Task: estimate the DFT (PBEsol) result for Ni substituting for W (12-fold site) in W in Pm-3n (1 in 32).
Answer: substitutional energy 0.4 eV

Task: estimate the DFT (PBEsol) result for Pb2Si5Ge3O18 in Pm.
Answer: CBM effective mass 0.85 mₑ

Task: estimate the DFT (r2SCAN) result for orthorhombic Al5GaSb6 in Pmm2.
Answer: median photon energy hν for optical transitions 3.853 eV

Task: estimate the hybrid DFT (HSE06) result for the (10-10) face of trigonal Mo2FeKO8 in P-3m1 (thickness t = 4.9 Å) (remark: doubtful: the cell's symmetry or starting geometry may have kept it from a lower structure).
Answer: average distance from each atom to its closest neighbor 1.798 angstrom, slab thickness between the outermost nuclei 3.309 angstrom and shortest nearest-neighbor distance 1.697 angstrom

Q: What does hybrid DFT (HSE06) give for orthorhombic Au2Sr2Sb in Immm?
A: The density of states within about 0.4 eV of the Fermi energy is 0.408 states/eV per atom, the polycrystalline shear modulus in the Voigt-Reuss-Hill approximation is 17.06 GPa, the Hill Young's modulus EH is 45.87 GPa and the Poisson's ratio (Voigt–Reuss–Hill average) is 0.344.

Task: estimate the DFT (r2SCAN) result for the neutral As vacancy (V_As) in orthorhombic Ga4NP2As in Pmm2 (supercell size: 32 atoms).
Answer: average outward displacement of the defect's nearest neighbors -0.159 angstrom and maximum change in position of a host atom 0.451 angstrom

Q: What does hybrid DFT (HSE06) give for a neutral W-on-Te antisite (W_Te) (site 1 of 3) in trigonal W3NbS5Te3 in P3m1 (supercell size: 36 atoms, reference: pure elements) (remark: doubtful: it includes the strain energy of another functional's geometry)?
A: The formation energy is 4.4 eV.

Task: estimate the EAM (force field) result for Zr2PdAl3 in P63/mmc (remark: doubtful: it relaxed to a cell whose proportions differ from the given one's by over 8%).
Answer: polycrystalline shear modulus in the Voigt-Reuss-Hill approximation 31.07 GPa, Hill Young's modulus EH 85.96 GPa, second-order elastic constant C11 170.6 GPa, second-order elastic constant C12 104.4 GPa, second-order elastic constant C13 98.77 GPa and second-order elastic constant C33 161.0 GPa

Task: estimate the r²SCAN+D3(BJ) result for the neutral Sb vacancy (V_Sb) (site 3 of 4) in monoclinic Sb8Se3 in C2/m (supercell size: 44 atoms).
Answer: average outward displacement of the defect's nearest neighbors 0.063 angstrom and maximum change in position of a host atom 0.282 angstrom

Q: What does DFT (r2SCAN) give for rhombohedral ZnGeN2 in R3m?
A: The cell volume per atom is 12 Å3/atom.
Experiment gives ZnGeN2 (Pna21) a volume of 11.40 Å³/atom (diffraction).

Q: What does hybrid DFT (HSE06) give for the (0001) face of hexagonal Ni3V in P63/mmc (thickness t = 8.2 Å)?
A: The calculated band gap is 0.0 eV.

Q: What does r²SCAN+SOC give for the (11-20) face of hexagonal SnRuMg2 in P63/mmc (thickness t = 9.1 Å)?
A: The WF is 4.2 eV.

Q: What does hybrid DFT (HSE06) give for Ba incorporated on the Sr sublattice (Ba_Sr) (16-fold site) in tetragonal Pd5Sr2P2 in P4/mmm (on 1 of 8 sublattice sites)?
A: The density of states within about 0.4 eV of the Fermi energy is 0.326 states/eV per atom.

Task: estimate the hybrid DFT (HSE06) result for monoclinic Mn3Ti2Te4 in Cm (remark: doubtful).
Answer: magnetization M 1.0 μ_B/atom

Task: estimate the DFT-LDA result for Pt incorporated on the Cu sublattice (Pt_Cu) in monoclinic Cu2AgO4 in C2/c (on 1 of 8 sublattice sites).
Answer: density of states within about 0.4 eV of the Fermi energy 0.406 states/eV per atom

Q: What does hybrid DFT (HSE06) give for the (11-20) face of rhombohedral In5P3As2 in R-3m (thickness t = 5.8 Å)?
A: The WF is 4.6 eV.

Task: estimate the Stillinger-Weber (force field) result for Cd3Zn2SeTe4 in I-4m2 (remark: without LO-TO splitting).
Answer: highest phonon wavenumber at q = 0 (without LO–TO splitting) 294 cm-1

Task: estimate the MACE-MPA-0 (machine-learned potential) result for the neutral P vacancy (V_P) (site 1 of 5) in monoclinic Al5Ga3P5As3 in Cm (supercell size: 32 atoms, reference: pure elements).
Answer: formation energy 3.0 eV

Task: estimate the DFT (r2SCAN) result for monoclinic Nb4PbLi11O16 in P2.
Answer: largest on-site spin moment 0.491 Bohr magnetons

Q: What does MS2 give for orthorhombic In2ZnPdIr2Hf3 in Amm2?
A: The calculated band gap is 0.0 eV.

Task: estimate the DFT (r2SCAN) result for trigonal Co3RhIr2 in P3m1.
Answer: polycrystalline shear wave velocity 3.149 km/s and ΘD (elastic) 446.2 K

Task: estimate the DFT (PBEsol) result for Sc substituting for Mo in cubic perovskite BaMoO3 in Pm-3m (1 in 8).
Answer: density of states within about 0.4 eV of the Fermi energy 0.324 states/eV per atom

Q: What does SevenNet-l3i5 (machine-learned potential) give for Ca incorporated on the Mg sublattice (Ca_Mg) in tetragonal InAuMg2 in P4/mmm (on 1 of 16 sublattice sites)?
A: The substitutional energy is -0.6 eV.

Task: estimate the optB86b-vdW result for orthorhombic Al3Zr2Hf2 in Cmmm.
Answer: density of states within about 0.4 eV of the Fermi energy 0.576 states/eV per atom